Relaxed structures from a DFT study of interstitial Ru in ZnTe (F-43m)

They can include metastable forms and reference structures, such as a clean host or a free molecule. Learned potentials proposed many of the starting structures, and made any amorphous part.

A periodic cell (RuTe27Zn27, charge +1, net moment 1 μB), relaxed in HSE06:
55
Lattice="9.1221 0 -9.1221 0 9.1221 -9.1221 9.1221 9.1221 0" pbc="T T T"
Zn 12.15 12.186 -18.18
Zn 15.232 15.203 -18.188
Te 10.665 10.605 -16.713
Te 16.705 16.769 -16.717
Te 13.707 13.67 -16.594
Zn 9.218 12.185 -15.214
Zn 18.166 15.205 -15.232
Te 10.602 7.53 -13.689
Te 13.681 10.478 -13.686
Te 7.65 10.71 -13.679
Te 10.799 13.672 -13.655
Ru 13.684 13.697 -13.682
Te 16.568 13.667 -13.713
Te 13.686 16.896 -13.681
Zn 6.058 6.251 -12.168
Zn 9.115 9.113 -12.198
Zn 12.163 11.97 -12.144
Zn 18.153 12.183 -12.15
Zn 9.201 15.209 -12.133
Te 13.658 13.667 -10.771
Te 16.701 10.603 -10.655
Te 10.622 4.522 -10.638
Te 13.679 7.531 -10.614
Te 7.618 7.617 -10.626
Te 10.616 10.579 -10.615
Te 4.572 10.707 -10.608
Te 7.626 13.705 -10.63
Te 10.661 16.77 -10.648
Zn 15.221 12.184 -9.183
Zn 12.134 15.201 -9.177
Zn 9.123 0.018 -9.121
Zn 9.123 6.058 -9.122
Zn 6.043 9.112 -9.131
Zn 12.202 9.114 -9.114
Zn 9.123 12.167 -9.124
Te 7.623 4.524 -7.607
Te 4.564 7.53 -7.633
Te 10.625 7.618 -7.622
Te 7.627 10.579 -7.635
Te 13.672 10.706 -7.638
Te 10.616 13.701 -7.616
Zn 6.12 0.137 -6.114
Zn 3.025 3.083 -6.087
Zn 6.1 6.05 -6.088
Zn 12.189 6.258 -6.073
Zn 3.008 9.012 -6.115
Zn 6.085 11.969 -6.101
Zn 9.13 9.114 -6.048
Te 4.561 4.558 -4.562
Te 7.641 7.533 -4.558
Te 10.594 10.708 -4.566
Zn 3.004 0.137 -3.006
Zn 6.099 3.084 -3.034
Zn 3.024 6.05 -3.033
Zn 6.113 9.014 -3.009

A periodic cell (RuTe27Zn27, net moment 2 μB), relaxed in HSE06:
55
Lattice="9.1221 0 -9.1221 0 9.1221 -9.1221 9.1221 9.1221 0" pbc="T T T"
Te 10.641 10.634 -16.727
Te 13.68 13.681 -16.743
Te 16.726 16.721 -16.729
Zn 12.159 9.13 -15.207
Zn 9.131 12.158 -15.207
Zn 18.238 15.209 -15.211
Te 10.644 7.592 -13.695
Te 7.601 10.64 -13.69
Te 13.683 10.629 -13.684
Te 10.632 13.681 -13.685
Ru 13.681 13.703 -13.67
Te 16.735 13.681 -13.681
Te 13.684 16.741 -13.683
Zn 9.123 9.12 -12.177
Zn 15.209 9.129 -12.16
Zn 9.131 15.21 -12.158
Zn 6.096 6.108 -12.145
Zn 12.14 12.147 -12.133
Te 10.646 4.546 -10.65
Te 7.61 7.602 -10.634
Te 13.692 7.593 -10.648
Te 4.555 10.638 -10.648
Te 10.63 10.622 -10.633
Te 16.725 10.634 -10.642
Te 7.605 13.683 -10.647
Te 13.685 13.682 -10.625
Te 10.639 16.721 -10.64
Zn 6.089 3.035 -9.124
Zn 9.123 6.067 -9.122
Zn 6.069 9.121 -9.121
Zn 12.177 9.12 -9.121
Zn 9.121 12.174 -9.121
Zn 6.091 15.209 -9.121
Zn 12.154 15.21 -9.124
Te 7.598 4.545 -7.596
Te 4.551 7.593 -7.598
Te 10.634 7.601 -7.612
Te 7.61 10.623 -7.612
Te 13.688 10.639 -7.6
Te 10.64 13.683 -7.601
Zn 6.092 0.002 -6.089
Zn 3.041 3.045 -6.081
Zn 6.082 6.084 -6.08
Zn 12.153 6.107 -6.099
Zn 9.123 9.12 -6.069
Zn 6.103 12.151 -6.105
Te 4.561 4.555 -4.563
Te 7.6 7.593 -4.553
Te 10.643 10.639 -4.558
Zn 3.032 0.001 -3.035
Zn 6.083 3.046 -3.041
Zn 3.042 6.084 -3.043
Zn 9.117 12.156 -3.038
Zn 0.001 0.003 0
Zn 3.035 3.034 0

A periodic cell (RuTe27Zn27, charge -1, net moment 1 μB), relaxed in HSE06 with forces of up to 0.15 eV/Å left:
55
Lattice="9.1221 0 -9.1221 0 9.1221 -9.1221 9.1221 9.1221 0" pbc="T T T"
Te 10.691 10.577 -16.779
Te 13.766 13.638 -16.784
Te 16.792 16.675 -16.787
Zn 9.116 12.037 -15.298
Zn 12.252 15.181 -15.298
Zn 15.298 18.202 -15.273
Zn 14.131 13.143 -14.165
Te 10.473 13.755 -13.865
Te 16.76 13.605 -13.786
Te 10.664 7.562 -13.714
Te 7.628 10.588 -13.696
Te 13.698 16.811 -13.689
Te 13.623 10.583 -13.614
Ru 12.665 14.502 -12.702
Zn 9.164 9.08 -12.161
Zn 6.112 12.151 -12.172
Zn 15.283 15.141 -12.248
Zn 12.12 12.159 -12.067
Te 10.66 4.529 -10.667
Te 7.607 7.585 -10.673
Te 13.714 7.563 -10.669
Te 16.785 10.567 -10.691
Te 7.656 13.643 -10.659
Te 10.734 16.651 -10.731
Te 4.614 10.633 -10.63
Te 10.624 10.619 -10.614
Te 13.866 13.756 -10.459
Zn 9.141 6.083 -9.151
Zn 12.17 9.078 -9.157
Zn 6.123 15.166 -9.169
Zn 9.213 18.173 -9.201
Zn 3.091 6.092 -9.073
Zn 6.229 9.179 -9.082
Zn 15.293 12.017 -9.118
Zn 3.08 12.171 -9.135
Zn 9.06 12.058 -9.048
Te 7.623 4.513 -7.633
Te 4.62 7.626 -7.611
Te 10.659 7.59 -7.622
Te 13.704 10.572 -7.611
Te 10.664 13.643 -7.645
Te 7.479 10.771 -7.472
Zn 9.087 9.183 -6.218
Zn 6.111 6.069 -6.109
Zn 3.087 9.103 -6.078
Zn 12.183 12.148 -6.106
Zn 9.161 15.156 -6.112
Te 4.595 4.527 -4.59
Te 7.618 7.621 -4.618
Te 10.637 10.631 -4.61
Zn 3.069 0.091 -3.059
Zn 3.065 6.054 -3.066
Zn 9.082 6.087 -3.087
Zn 6.089 9.097 -3.086
Zn 9.132 12.167 -3.084

A periodic cell (RuTe27Zn27, charge -2), relaxed in HSE06 with forces of up to 0.15 eV/Å left:
55
Lattice="9.1221 0 -9.1221 0 9.1221 -9.1221 9.1221 9.1221 0" pbc="T T T"
Te 10.702 10.579 -16.783
Te 13.776 13.65 -16.767
Te 16.804 16.677 -16.802
Zn 9.152 12.049 -15.269
Zn 15.292 18.202 -15.291
Zn 12.291 15.183 -15.185
Zn 14.107 13.134 -14.116
Te 10.461 13.763 -13.85
Te 16.77 13.615 -13.8
Te 10.664 7.564 -13.715
Te 7.629 10.585 -13.708
Te 13.711 16.882 -13.693
Te 13.604 10.56 -13.596
Ru 12.68 14.49 -12.681
Zn 15.199 15.151 -12.308
Zn 9.14 9.069 -12.153
Zn 6.119 12.143 -12.179
Zn 12.079 12.197 -12.06
Te 10.659 4.536 -10.658
Te 7.582 7.55 -10.695
Te 13.715 7.565 -10.665
Te 16.79 10.569 -10.703
Te 7.653 13.64 -10.658
Te 10.749 16.642 -10.746
Te 4.619 10.642 -10.621
Te 10.616 10.601 -10.617
Te 13.857 13.77 -10.458
Zn 15.272 12.041 -9.157
Zn 6.117 15.156 -9.166
Zn 9.231 18.174 -9.22
Zn 3.104 6.077 -9.078
Zn 9.132 6.096 -9.137
Zn 12.153 9.069 -9.141
Zn 6.239 9.161 -9.095
Zn 9.059 12.046 -9.053
Zn 3.1 12.195 -9.12
Te 7.631 4.489 -7.638
Te 4.624 7.622 -7.611
Te 10.682 7.558 -7.589
Te 13.707 10.583 -7.634
Te 10.663 13.638 -7.65
Te 7.477 10.757 -7.474
Zn 9.097 9.169 -6.229
Zn 6.128 6.057 -6.125
Zn 3.1 9.102 -6.079
Zn 12.186 12.141 -6.114
Zn 9.167 15.152 -6.112
Te 4.596 4.529 -4.594
Te 7.614 7.62 -4.622
Te 10.63 10.637 -4.612
Zn 3.074 0.102 -3.062
Zn 3.064 6.058 -3.063
Zn 9.085 6.078 -3.1
Zn 6.085 9.095 -3.097
Zn 9.128 12.189 -3.095

A periodic cell (RuTe27Zn27, charge +4), relaxed in HSE06 with forces of up to 0.19 eV/Å left:
55
Lattice="9.1221 0 -9.1221 0 9.1221 -9.1221 9.1221 9.1221 0" pbc="T T T"
Te 10.715 10.641 -16.714
Te 13.739 13.65 -16.714
Te 16.739 16.656 -16.725
Te 10.675 7.574 -13.671
Te 13.738 10.589 -13.71
Te 16.788 13.639 -13.697
Te 7.641 10.641 -13.631
Te 10.707 13.593 -13.644
Te 13.823 16.701 -13.637
Ru 11.784 15.629 -12.568
Zn 9.194 9.083 -12.166
Zn 12.192 11.928 -12.158
Zn 6.355 6.077 -12.13
Te 13.257 14.122 -11.102
Te 16.701 10.642 -10.762
Te 13.695 7.547 -10.653
Te 10.691 4.543 -10.645
Te 7.679 7.635 -10.591
Te 4.634 10.639 -10.599
Te 10.644 10.594 -10.607
Te 7.643 13.652 -10.617
Te 10.687 16.703 -10.561
Zn 9.216 6.078 -9.169
Zn 12.179 9.04 -9.176
Zn 6.139 9.125 -9.083
Zn 9.165 12.148 -9.101
Zn 8.91 0.239 -8.956
Zn 6.344 2.79 -8.901
Zn 3.073 6.084 -8.897
Te 7.583 4.65 -7.652
Te 13.605 10.652 -7.653
Te 4.62 7.633 -7.561
Te 10.637 7.612 -7.604
Te 7.63 10.657 -7.593
Te 10.648 13.643 -7.562
Zn 6.256 0.229 -6.295
Zn 8.932 2.918 -6.299
Zn 12.205 6.1 -6.26
Zn 9.125 9.142 -6.096
Zn 6.123 12.147 -6.057
Zn 3.066 3.076 -6.03
Zn 0.061 6.075 -6.041
Zn 6.05 6.075 -6.034
Zn 3.051 9.08 -6.037
Te 7.615 7.606 -4.605
Te 10.649 10.633 -4.587
Te 4.585 4.544 -4.541
Zn 8.974 6.089 -3.052
Zn 6.047 9.03 -3.059
Zn 3.071 0.201 -3.026
Zn 0.088 3.072 -3.047
Zn 6.09 3.073 -3.033
Zn 3.058 6.06 -3.049
Zn 3.078 3.069 -0.022
Zn 6.08 6.067 -0.034

A periodic cell (RuTe27Zn27, charge -3, net moment 1 μB), relaxed in HSE06 with forces of up to 0.12 eV/Å left:
55
Lattice="9.1221 0 -9.1221 0 9.1221 -9.1221 9.1221 9.1221 0" pbc="T T T"
Te 10.693 10.604 -16.773
Te 13.85 13.593 -16.844
Te 16.79 16.681 -16.792
Zn 15.285 18.197 -15.253
Zn 9.185 12.125 -15.247
Zn 12.4 15.045 -15.162
Zn 14.152 13.085 -14.142
Te 16.862 13.562 -13.901
Te 10.462 13.781 -13.754
Te 10.676 7.571 -13.728
Te 7.659 10.601 -13.725
Te 13.664 16.923 -13.705
Te 13.634 10.505 -13.616
Ru 12.776 14.449 -12.691
Zn 15.225 15.086 -12.473
Zn 9.153 9.077 -12.156
Zn 6.12 12.121 -12.193
Zn 12.181 12.19 -12.063
Te 7.583 7.502 -10.776
Te 10.662 4.525 -10.673
Te 13.713 7.563 -10.67
Te 16.769 10.593 -10.706
Te 7.647 13.621 -10.668
Te 10.7 16.649 -10.727
Te 4.617 10.617 -10.635
Te 10.664 10.592 -10.634
Te 13.911 13.891 -10.405
Zn 9.124 6.095 -9.159
Zn 6.252 9.106 -9.152
Zn 15.206 12.056 -9.186
Zn 6.127 15.155 -9.198
Zn 9.205 18.188 -9.212
Zn 3.069 6.082 -9.087
Zn 12.143 9.037 -9.117
Zn 9.08 12.021 -9.088
Zn 3.108 12.181 -9.14
Te 7.627 4.479 -7.661
Te 10.675 13.614 -7.67
Te 10.731 7.467 -7.575
Te 4.617 7.624 -7.634
Te 13.712 10.563 -7.632
Te 7.522 10.681 -7.529
Zn 9.142 9.108 -6.254
Zn 6.124 6.051 -6.157
Zn 3.106 9.102 -6.1
Zn 12.185 12.114 -6.119
Zn 9.214 15.158 -6.148
Te 4.597 4.518 -4.608
Te 7.608 7.614 -4.644
Te 10.626 10.609 -4.619
Zn 3.067 6.054 -3.073
Zn 9.04 6.088 -3.091
Zn 6.1 9.076 -3.099
Zn 9.136 12.18 -3.114
Zn 3.045 0.081 -3.043

A periodic cell (RuTe27Zn27, charge +3, net moment 5 μB), relaxed in HSE06:
55
Lattice="9.1221 0 -9.1221 0 9.1221 -9.1221 9.1221 9.1221 0" pbc="T T T"
Te 10.713 10.64 -16.726
Te 13.712 13.669 -16.739
Te 16.735 16.664 -16.736
Te 10.667 7.589 -13.684
Te 13.709 10.641 -13.708
Te 10.63 13.659 -13.723
Te 16.741 13.67 -13.709
Te 13.722 16.749 -13.717
Te 7.624 10.641 -13.634
Zn 6.232 6.107 -12.178
Zn 9.177 9.097 -12.169
Zn 12.181 12.058 -12.171
Ru 12.172 15.192 -12.178
Te 10.661 4.561 -10.659
Te 13.686 7.587 -10.667
Te 16.726 10.639 -10.716
Te 7.63 7.625 -10.629
Te 10.645 10.642 -10.641
Te 4.6 10.654 -10.628
Te 7.616 13.671 -10.639
Te 13.723 13.664 -10.63
Te 10.635 16.751 -10.629
Zn 9.169 6.086 -9.163
Zn 12.175 9.094 -9.173
Zn 6.115 9.147 -9.115
Zn 9.133 12.165 -9.125
Zn 8.977 0.171 -8.975
Zn 6.242 2.904 -8.986
Zn 3.054 6.107 -8.997
Te 7.615 4.616 -7.613
Te 4.601 7.627 -7.599
Te 10.635 7.622 -7.625
Te 13.636 10.64 -7.624
Te 7.62 10.657 -7.611
Te 10.644 13.671 -7.609
Zn 6.254 0.173 -6.25
Zn 8.991 2.906 -6.236
Zn 12.188 6.108 -6.223
Zn 3.054 3.08 -6.064
Zn 0.047 6.087 -6.06
Zn 6.066 6.088 -6.058
Zn 3.058 9.096 -6.054
Zn 9.127 9.144 -6.107
Zn 6.103 12.164 -6.098
Te 4.571 4.564 -4.566
Te 7.608 7.623 -4.596
Te 10.637 10.652 -4.593
Zn 0.042 3.078 -3.054
Zn 3.054 6.075 -3.051
Zn 6.058 9.094 -3.058
Zn 3.06 0.151 -3.049
Zn 6.071 3.081 -3.047
Zn 9.011 6.108 -3.043
Zn 3.057 3.078 -0.036
Zn 6.064 6.086 -0.045

A periodic cell (RuTe27Zn27, charge +2, net moment 2 μB), relaxed in HSE06 with forces of up to 0.20 eV/Å left:
55
Lattice="9.1221 0 -9.1221 0 9.1221 -9.1221 9.1221 9.1221 0" pbc="T T T"
Zn 15.254 15.23 -18.212
Te 10.65 10.602 -16.723
Te 16.703 16.774 -16.71
Te 13.71 13.655 -16.588
Zn 18.197 15.228 -15.254
Zn 9.185 12.172 -15.241
Te 10.61 7.542 -13.68
Te 13.681 10.561 -13.686
Te 7.646 10.716 -13.669
Ru 13.681 13.558 -13.686
Te 16.57 13.649 -13.713
Te 10.797 13.652 -13.658
Te 13.686 16.913 -13.68
Zn 6.066 6.276 -12.169
Zn 9.094 9.099 -12.215
Zn 12.072 11.956 -12.059
Zn 18.185 12.17 -12.125
Zn 9.17 15.231 -12.11
Te 13.654 13.653 -10.779
Te 10.664 16.774 -10.656
Te 10.627 4.549 -10.638
Te 13.676 7.545 -10.621
Te 7.615 7.608 -10.626
Te 10.59 10.53 -10.591
Te 16.714 10.603 -10.647
Te 4.578 10.716 -10.604
Te 7.625 13.685 -10.627
Zn 6.123 3.052 -9.167
Zn 12.114 15.227 -9.153
Zn 12.123 3.053 -9.074
Zn 9.123 6.058 -9.122
Zn 6.024 9.099 -9.149
Zn 12.22 9.1 -9.095
Zn 9.123 12.164 -9.122
Te 7.653 10.53 -7.658
Te 7.617 4.549 -7.607
Te 4.567 7.544 -7.625
Te 10.629 7.606 -7.621
Te 13.667 10.714 -7.64
Te 10.619 13.684 -7.618
Zn 6.176 11.955 -6.185
Zn 6.13 0.16 -6.125
Zn 3.036 3.088 -6.082
Zn 6.091 6.056 -6.084
Zn 12.182 6.285 -6.072
Zn 3.001 9.038 -6.118
Zn 9.153 9.099 -6.03
Te 4.561 4.566 -4.562
Te 7.634 7.543 -4.566
Te 10.599 10.714 -4.576
Zn 2.996 0.159 -2.994
Zn 6.088 3.089 -3.039
Zn 3.033 6.056 -3.038
Zn 6.121 9.038 -3.006
Zn -0.001 0 -0.001

A periodic cell (RuTe27Zn27, charge +2), relaxed in HSE06:
55
Lattice="9.1221 0 -9.1221 0 9.1221 -9.1221 9.1221 9.1221 0" pbc="T T T"
Zn 12.145 12.143 -18.226
Zn 15.238 15.242 -18.236
Te 10.632 10.629 -16.735
Te 16.729 16.739 -16.729
Te 13.694 13.672 -16.628
Zn 12.138 9.14 -15.229
Zn 9.143 12.143 -15.221
Zn 18.236 15.241 -15.235
Te 10.655 7.587 -13.691
Te 7.596 10.65 -13.676
Te 13.683 10.748 -13.683
Te 10.74 13.673 -13.674
Ru 13.681 13.682 -13.685
Te 16.629 13.67 -13.696
Te 13.682 16.62 -13.685
Zn 9.118 9.111 -12.218
Zn 6.179 6.186 -12.065
Zn 15.233 9.137 -12.134
Zn 18.229 12.141 -12.143
Zn 9.133 15.242 -12.129
Zn 12.047 12.06 -12.044
Te 10.65 4.544 -10.652
Te 13.688 7.586 -10.658
Te 13.671 13.669 -10.737
Te 7.653 7.635 -10.591
Te 10.592 10.566 -10.596
Te 16.734 10.629 -10.632
Te 4.568 10.65 -10.65
Te 7.605 13.685 -10.641
Te 10.639 16.739 -10.637
Zn 9.123 6.021 -9.122
Zn 3.009 6.119 -9.128
Zn 0.001 9.121 -9.121
Zn 6.024 9.111 -9.126
Zn 12.219 9.113 -9.12
Zn 15.225 12.141 -9.136
Zn 9.122 12.181 -9.123
Te 10.589 7.636 -7.658
Te 7.648 10.566 -7.654
Te 7.595 4.545 -7.593
Te 4.555 7.587 -7.588
Te 13.675 10.649 -7.596
Te 10.638 13.683 -7.605
Zn 12.065 6.193 -6.181
Zn 6.201 12.06 -6.198
Zn 6.108 0.021 -6.106
Zn 3.043 3.069 -6.078
Zn 6.079 6.071 -6.077
Zn 9.126 9.113 -6.029
Te 4.561 4.562 -4.562
Te 7.589 7.587 -4.556
Te 10.648 10.649 -4.57
Zn 3.016 0.021 -3.014
Zn 6.08 3.069 -3.043
Zn 3.044 6.071 -3.045

A periodic cell (RuTe27Zn27, charge +1, net moment 3 μB), relaxed in HSE06 with forces of up to 0.13 eV/Å left:
55
Lattice="9.1221 0 -9.1221 0 9.1221 -9.1221 9.1221 9.1221 0" pbc="T T T"
Te 10.634 10.648 -16.734
Te 13.687 13.67 -16.742
Te 16.73 16.722 -16.73
Zn 12.156 9.165 -15.213
Te 10.661 7.61 -13.694
Te 7.593 10.642 -13.686
Te 13.678 10.717 -13.678
Ru 13.678 13.571 -13.677
Te 10.633 13.667 -13.68
Te 16.744 13.671 -13.686
Te 13.684 16.731 -13.683
Zn 9.102 9.101 -12.194
Zn 15.216 9.164 -12.155
Zn 6.11 6.114 -12.143
Zn 12.026 12.128 -12.03
Te 10.655 4.562 -10.654
Te 13.694 7.61 -10.661
Te 4.561 10.642 -10.653
Te 7.612 7.592 -10.629
Te 10.591 10.563 -10.592
Te 16.733 10.65 -10.636
Te 7.602 13.682 -10.643
Te 13.675 13.666 -10.637
Te 10.637 16.722 -10.64
Zn 6.1 3.031 -9.108
Zn 3.024 6.108 -9.111
Zn 9.123 6.056 -9.122
Zn 6.05 9.104 -9.14
Zn 12.196 9.101 -9.1
Zn 9.118 12.184 -9.116
Te 7.59 4.561 -7.592
Te 4.549 7.606 -7.587
Te 10.628 7.592 -7.614
Te 7.639 10.57 -7.642
Te 13.684 10.644 -7.595
Te 10.643 13.682 -7.604
Zn 6.208 12.145 -6.203
Zn 6.103 0.013 -6.103
Zn 9.107 3.028 -6.101
Zn 3.046 3.054 -6.077
Zn 0.018 6.111 -6.099
Zn 6.073 6.091 -6.072
Zn 12.142 6.116 -6.108
Zn 9.141 9.104 -6.05
Te 4.562 4.558 -4.563
Te 7.587 7.607 -4.552
Te 10.652 10.64 -4.562
Zn 3.053 6.091 -3.051
Zn 3.022 0.012 -3.021
Zn 0.022 3.027 -3.021
Zn 6.079 3.054 -3.045
Zn 9.111 6.107 -3.024
Zn 0.002 0.003 -0.001
Zn 3.023 3.027 -0.018
Zn 6.101 6.111 -0.015

A periodic cell (RuTe27Zn27, charge +2), relaxed in DD-RSH-CAM:
55
Lattice="9.1221 0 -9.1221 0 9.1221 -9.1221 9.1221 9.1221 0" pbc="T T T"
Zn 12.149 12.152 -18.225
Zn 15.231 15.234 -18.239
Te 10.635 10.637 -16.732
Te 16.731 16.733 -16.731
Te 13.702 13.675 -16.61
Zn 9.117 6.112 -15.229
Zn 12.147 9.149 -15.219
Zn 9.143 12.153 -15.216
Te 10.653 7.592 -13.688
Te 7.598 10.648 -13.683
Te 13.686 10.761 -13.682
Te 10.757 13.678 -13.665
Ru 13.684 13.688 -13.682
Te 16.608 13.673 -13.703
Te 13.68 16.617 -13.686
Zn 9.117 9.114 -12.217
Zn 6.188 6.196 -12.056
Zn 15.225 9.146 -12.142
Zn 18.226 12.151 -12.147
Zn 12.035 12.04 -12.034
Te 13.664 13.674 -10.755
Te 10.652 4.55 -10.653
Te 13.688 7.591 -10.655
Te 7.661 7.641 -10.583
Te 4.561 10.648 -10.648
Te 10.582 10.559 -10.586
Te 16.733 10.637 -10.632
Te 7.598 13.677 -10.648
Te 10.635 16.734 -10.634
Zn 9.123 0.006 -9.12
Zn 9.122 6.015 -9.123
Zn 3.015 6.113 -9.126
Zn 6.027 9.114 -9.128
Zn 12.217 9.115 -9.118
Zn 9.124 12.199 -9.124
Zn 15.22 12.152 -9.137
Te 10.582 7.64 -7.667
Te 7.661 10.559 -7.667
Te 7.593 4.551 -7.591
Te 4.556 7.593 -7.59
Te 13.681 10.648 -7.597
Te 10.646 13.677 -7.598
Zn 12.055 6.198 -6.192
Zn 6.213 12.037 -6.212
Zn 6.106 0.001 -6.104
Zn 3.048 3.051 -6.073
Zn 6.075 6.076 -6.074
Zn 9.129 9.114 -6.032
Te 4.561 4.557 -4.562
Te 7.591 7.592 -4.558
Te 10.645 10.648 -4.564
Zn 3.017 0.002 -3.017
Zn 6.075 3.051 -3.048
Zn 3.048 6.075 -3.048
Zn 9.128 6.114 -3.013

A periodic cell (RuTe27Zn27, charge +1, net moment 1 μB), relaxed in DD-RSH-CAM:
55
Lattice="9.1221 0 -9.1221 0 9.1221 -9.1221 9.1221 9.1221 0" pbc="T T T"
Zn 12.15 12.187 -18.176
Zn 15.231 15.199 -18.184
Te 10.665 10.601 -16.711
Te 16.705 16.775 -16.715
Te 13.705 13.675 -16.589
Zn 9.217 12.187 -15.213
Zn 18.164 15.201 -15.232
Te 10.596 7.528 -13.682
Te 13.681 10.47 -13.686
Te 7.653 10.712 -13.673
Te 10.8 13.678 -13.657
Ru 13.684 13.696 -13.682
Te 16.567 13.672 -13.71
Te 13.686 16.902 -13.68
Zn 6.071 6.263 -12.159
Zn 9.115 9.113 -12.199
Zn 18.153 12.184 -12.15
Zn 12.154 11.959 -12.139
Zn 9.202 15.204 -12.133
Te 13.661 13.671 -10.777
Te 16.7 10.599 -10.657
Te 10.662 16.775 -10.65
Te 10.622 4.528 -10.636
Te 13.672 7.528 -10.608
Te 7.625 7.621 -10.619
Te 10.614 10.579 -10.614
Te 4.578 10.711 -10.604
Te 7.626 13.702 -10.629
Zn 15.22 12.186 -9.187
Zn 12.136 15.197 -9.182
Zn 9.123 0.017 -9.121
Zn 9.123 6.056 -9.122
Zn 6.041 9.112 -9.131
Zn 12.203 9.114 -9.114
Zn 9.122 12.167 -9.123
Te 7.623 4.528 -7.609
Te 4.571 7.527 -7.639
Te 10.619 7.621 -7.628
Te 7.628 10.579 -7.636
Te 13.667 10.709 -7.641
Te 10.617 13.699 -7.617
Zn 6.12 0.143 -6.115
Zn 3.025 3.081 -6.088
Zn 6.1 6.05 -6.089
Zn 12.176 6.27 -6.083
Zn 3.006 8.999 -6.117
Zn 6.092 11.958 -6.106
Zn 9.13 9.114 -6.048
Te 4.561 4.559 -4.562
Te 7.647 7.53 -4.565
Te 10.591 10.71 -4.572
Zn 3.004 0.143 -3.005
Zn 6.099 3.082 -3.034
Zn 3.023 6.05 -3.032
Zn 6.115 9.001 -3.008

A periodic cell (RuTe27Zn27, net moment 2 μB), relaxed in DD-RSH-CAM:
55
Lattice="9.1221 0 -9.1221 0 9.1221 -9.1221 9.1221 9.1221 0" pbc="T T T"
Te 10.642 10.635 -16.726
Te 13.68 13.68 -16.737
Te 16.725 16.721 -16.729
Zn 6.09 9.122 -15.21
Zn 12.161 9.13 -15.205
Zn 9.132 12.159 -15.205
Zn 18.236 15.207 -15.209
Te 10.645 7.592 -13.696
Te 7.601 10.642 -13.69
Te 13.683 10.635 -13.683
Te 10.637 13.682 -13.686
Ru 13.681 13.702 -13.671
Te 16.73 13.682 -13.681
Te 13.684 16.737 -13.683
Zn 9.122 9.119 -12.178
Zn 15.207 9.13 -12.162
Zn 18.238 12.157 -12.161
Zn 9.133 15.208 -12.16
Zn 6.101 6.112 -12.141
Zn 12.136 12.142 -12.129
Te 10.646 4.546 -10.651
Te 7.615 7.608 -10.629
Te 13.693 7.593 -10.648
Te 4.555 10.639 -10.648
Te 10.626 10.618 -10.628
Te 16.724 10.635 -10.642
Te 7.604 13.685 -10.647
Te 13.686 13.683 -10.629
Te 10.64 16.721 -10.641
Zn 9.123 6.065 -9.122
Zn 6.067 9.121 -9.122
Zn 12.178 9.119 -9.121
Zn 3.036 12.157 -9.121
Zn 9.121 12.175 -9.121
Zn 15.209 12.158 -9.125
Zn 6.089 15.207 -9.12
Zn 12.156 15.209 -9.125
Te 7.598 4.545 -7.595
Te 4.551 7.593 -7.597
Te 10.629 7.606 -7.617
Te 7.615 10.619 -7.616
Te 13.689 10.64 -7.6
Te 10.641 13.684 -7.601
Zn 3.041 3.045 -6.081
Zn 6.082 6.084 -6.08
Zn 12.148 6.111 -6.103
Zn 9.123 9.119 -6.068
Zn 6.108 12.145 -6.109
Te 4.561 4.556 -4.563
Te 7.599 7.593 -4.552
Te 10.643 10.64 -4.558
Zn 6.083 3.045 -3.041
Zn 3.042 6.083 -3.043
Zn 12.155 9.121 -3.036
Zn 0.001 0.003 0

A periodic cell (RuTe27Zn27, charge -1, net moment 1 μB), relaxed in DD-RSH-CAM with forces of up to 0.12 eV/Å left:
55
Lattice="9.1221 0 -9.1221 0 9.1221 -9.1221 9.1221 9.1221 0" pbc="T T T"
Te 10.696 10.571 -16.786
Te 13.774 13.628 -16.785
Te 16.797 16.675 -16.792
Zn 9.107 12.022 -15.305
Zn 15.307 18.21 -15.28
Zn 14.116 13.163 -14.156
Te 10.479 13.717 -13.866
Te 16.754 13.599 -13.792
Te 10.662 7.558 -13.713
Te 7.626 10.587 -13.685
Te 13.714 16.817 -13.707
Te 13.627 10.59 -13.617
Ru 12.654 14.551 -12.689
Zn 9.173 9.085 -12.16
Zn 6.11 12.152 -12.171
Zn 15.291 15.148 -12.233
Zn 12.121 12.179 -12.073
Te 10.656 4.533 -10.668
Te 7.613 7.598 -10.664
Te 13.714 7.561 -10.668
Te 16.792 10.562 -10.693
Te 7.664 13.64 -10.664
Te 10.741 16.644 -10.738
Te 4.617 10.629 -10.629
Te 10.617 10.635 -10.605
Te 13.868 13.717 -10.461
Zn 9.14 6.081 -9.151
Zn 12.168 9.081 -9.164
Zn 6.129 15.163 -9.171
Zn 9.219 18.166 -9.206
Zn 3.102 6.082 -9.083
Zn 6.234 9.192 -9.064
Zn 15.301 12.002 -9.106
Zn 3.079 12.168 -9.14
Zn 9.042 12.054 -9.029
Te 10.67 13.642 -7.652
Te 7.625 4.515 -7.633
Te 4.621 7.625 -7.612
Te 10.647 7.602 -7.625
Te 13.693 10.57 -7.608
Te 7.443 10.803 -7.435
Zn 12.24 6.059 -6.187
Zn 9.07 9.196 -6.223
Zn 6.111 6.067 -6.109
Zn 3.086 9.101 -6.079
Zn 12.181 12.149 -6.104
Zn 9.161 15.151 -6.115
Te 4.594 4.53 -4.589
Te 7.622 7.617 -4.621
Te 10.637 10.627 -4.612
Zn 3.076 0.084 -3.065
Zn 3.065 6.052 -3.065
Zn 9.093 6.074 -3.099
Zn 6.092 9.094 -3.087
Zn 9.132 12.165 -3.087
